DFT results

We ran G0W0 with the Bethe-Salpeter equation (from r2SCAN) on rhombohedral BBO [#161] and found that its calculated optical gap by G0W0 and the Bethe-Salpeter equation is 6.96 eV, its energy of the lowest direct exciton by G0W0 and the Bethe-Salpeter equation is 7.05 eV and its calculated binding energy of the exciton that the optical gap counts is 0.92 eV. In the lab, it shows a band gap of 6.2 eV (β, single crystal, 298 K, direct).
When AlVO4 [I-4] is calculated with G0W0 with the Bethe-Salpeter equation (from r2SCAN) (remark: estimated for the indirect exciton, with the direct one at 3.75 eV), the calculated optical gap by G0W0 and the Bethe-Salpeter equation is 3.56 eV.
We ran G0W0 with the Bethe-Salpeter equation (from r2SCAN) on zircon-type yttrium orthovanadate and found that its calculated optical gap by G0W0 and the Bethe-Salpeter equation is 4.17 eV, its energy of the lowest direct exciton by G0W0 and the Bethe-Salpeter equation is 4.17 eV and its calculated binding energy of the exciton that the optical gap counts is 1.03 eV. Measurements on it find a band gap of 3.5 eV.
When monoclinic indium aluminum nitride (InAl₄N₅) [#4] is calculated with G0W0 with the Bethe-Salpeter equation (from r2SCAN), the calculated optical gap by G0W0 and the Bethe-Salpeter equation is 4.57 eV, the energy of the lowest direct exciton by G0W0 and the Bethe-Salpeter equation is 4.57 eV and the calculated binding energy of the exciton that the optical gap counts is 0.18 eV. In the lab, Al0.8In0.2N (alloy, P63mc) shows a band gap of 4.44 eV (film, in the basal plane, 300 K, spectroscopic ellipsometry).
We ran G0W0 with the Bethe-Salpeter equation (from r2SCAN) on sinhalite (MgAlBO₄) and found that its calculated optical gap by G0W0 and the Bethe-Salpeter equation is 9.30 eV, its energy of the lowest direct exciton by G0W0 and the Bethe-Salpeter equation is 9.39 eV and its calculated binding energy of the exciton that the optical gap counts is 0.69 eV.
We ran G0W0 with the Bethe-Salpeter equation (from r2SCAN) on rhombohedral Ba₃SrY₂Sb₂O₁₂ [#146] and found that its calculated optical gap by G0W0 and the Bethe-Salpeter equation is 5.85 eV and its calculated binding energy of the exciton that the optical gap counts is 0.60 eV.
We ran G0W0 with the Wannier-Mott model (from r2SCAN) on Zn2NI [Pnma] (remark: with the binding by the Wannier-Mott model) and found that its calculated optical gap by G0W0 and the Bethe-Salpeter equation is 3.31 eV and its energy of the lowest direct exciton by G0W0 and the Bethe-Salpeter equation is 3.36 eV.
We ran G0W0 with the Bethe-Salpeter equation (from r2SCAN) on triclinic C₂₆H₂₆O₂N₁₀S₁₄ [#2] (remark: estimated for the indirect exciton, with the direct one at 2.55 eV) and found that its calculated optical gap by G0W0 and the Bethe-Salpeter equation is 2.34 eV.
We ran G0W0 with the Bethe-Salpeter equation (from r2SCAN) on tetragonal lithium phosphate [#121] (remark: estimated for the indirect exciton, with the direct one at 8.91 eV) and found that its calculated optical gap by G0W0 and the Bethe-Salpeter equation is 8.29 eV. Experiment gives Li3PO4 (γ, Pnma) a band gap of 8.0 eV (single crystal).
We ran G0W0 with the Bethe-Salpeter equation (from r2SCAN) on monoclinic K₄GeO₃(NH₂)₂ [#14] and found that its calculated optical gap by G0W0 and the Bethe-Salpeter equation is 4.26 eV, its energy of the lowest direct exciton by G0W0 and the Bethe-Salpeter equation is 4.27 eV and its calculated binding energy of the exciton that the optical gap counts is 1.15 eV.
When orthorhombic lithium magnesium vanadium oxide (LiMgVO₄) [#63] is calculated with G0W0 with the Bethe-Salpeter equation (from r2SCAN) (remark: estimated for the indirect exciton, with the direct one at 4.11 eV), the calculated optical gap by G0W0 and the Bethe-Salpeter equation is 3.94 eV. Experiment gives LiMgVO4 (Cmcm) a band gap of 3.43 eV (powder, UV-Vis diffuse reflectance).
We ran G0W0 with the Bethe-Salpeter equation (from r2SCAN) on orthorhombic strontium tetraborate [#62] (remark: estimated for the indirect exciton, with the direct one at 9.59 eV) and found that its calculated optical gap by G0W0 and the Bethe-Salpeter equation is 9.37 eV. When SrB4O7 (orthorhombic Pmn21) is measured, the optical gap is 10.33 eV (optical absorption edge).
We ran G0W0 with the Bethe-Salpeter equation (from r2SCAN) on TlCaF5 [C2/c] (remark: estimated for the indirect exciton, with the direct one at 5.59 eV) and found that its calculated optical gap by G0W0 and the Bethe-Salpeter equation is 5.30 eV.
We ran G0W0 with the Bethe-Salpeter equation (from r2SCAN) on trigonal beryllium aluminum oxide (Be₁₅Al₄O₂₁) [#157] and found that its calculated optical gap by G0W0 and the Bethe-Salpeter equation is 9.86 eV and its calculated binding energy of the exciton that the optical gap counts is 0.75 eV.
When cubic Sc₂GeSe₄ [#227] is calculated with G0W0 with the Wannier-Mott model (from r2SCAN) (remark: with the binding by the Wannier-Mott model), the calculated optical gap by G0W0 and the Bethe-Salpeter equation is 1.36 eV and the energy of the lowest direct exciton by G0W0 and the Bethe-Salpeter equation is 1.40 eV.
We ran G0W0 with the Bethe-Salpeter equation (from r2SCAN) on triclinic BaMoO₃F₂ [#2] (remark: estimated for the indirect exciton, with the direct one at 3.98 eV) and found that its calculated optical gap by G0W0 and the Bethe-Salpeter equation is 3.88 eV.
When C15H7N5Se [P21] is calculated with G0W0 with the Bethe-Salpeter equation (from r2SCAN), the calculated optical gap by G0W0 and the Bethe-Salpeter equation is 0.89 eV, the energy of the lowest direct exciton by G0W0 and the Bethe-Salpeter equation is 0.91 eV and the calculated binding energy of the exciton that the optical gap counts is 0.50 eV.
We ran G0W0 with the Bethe-Salpeter equation (from r2SCAN) on monoclinic BaPrInTiO₆ [#7] (remark: 4f levels left out) and found that its calculated optical gap by G0W0 and the Bethe-Salpeter equation is 4.33 eV, its energy of the lowest direct exciton by G0W0 and the Bethe-Salpeter equation is 4.36 eV and its calculated binding energy of the exciton that the optical gap counts is 0.87 eV.
We ran G0W0 with the Bethe-Salpeter equation (from r2SCAN) on CsScGeSe4 [I-4] (remark: estimated for the indirect exciton, with the direct one at 3.06 eV) and found that its calculated optical gap by G0W0 and the Bethe-Salpeter equation is 2.93 eV.
We ran G0W0 with the Bethe-Salpeter equation (from r2SCAN) on monoclinic Rb₄NaGeO₃(NH)(NH₂) [#15] and found that its calculated optical gap by G0W0 and the Bethe-Salpeter equation is 3.76 eV, its energy of the lowest direct exciton by G0W0 and the Bethe-Salpeter equation is 3.78 eV and its calculated binding energy of the exciton that the optical gap counts is 0.85 eV.
We ran G0W0 with the Bethe-Salpeter equation (from r2SCAN) on monoclinic C₁₆H₈N₄Se [#4] and found that its calculated optical gap by G0W0 and the Bethe-Salpeter equation is 0.67 eV, its energy of the lowest direct exciton by G0W0 and the Bethe-Salpeter equation is 0.69 eV and its calculated binding energy of the exciton that the optical gap counts is 0.46 eV.
We ran G0W0 with the Bethe-Salpeter equation (from r2SCAN) on orthorhombic barium palladium oxide (BaPdO₂) [#62] and found that its calculated optical gap by G0W0 and the Bethe-Salpeter equation is 2.01 eV, its energy of the lowest direct exciton by G0W0 and the Bethe-Salpeter equation is 2.03 eV and its binding energy of the lowest singlet exciton on G0W0's levels is 1.31 eV.
We ran G0W0 with the Bethe-Salpeter equation (from r2SCAN) on orthorhombic indium vanadate and found that its calculated optical gap by G0W0 and the Bethe-Salpeter equation is 4.11 eV, its energy of the lowest direct exciton by G0W0 and the Bethe-Salpeter equation is 4.11 eV and its calculated binding energy of the exciton that the optical gap counts is 1.25 eV.
When monoclinic C₁₃H₇N₃Se [#4] is calculated with G0W0 with the Bethe-Salpeter equation (from r2SCAN), the calculated optical gap by G0W0 and the Bethe-Salpeter equation is 1.36 eV, the energy of the lowest direct exciton by G0W0 and the Bethe-Salpeter equation is 1.36 eV and the calculated binding energy of the exciton that the optical gap counts is 0.80 eV.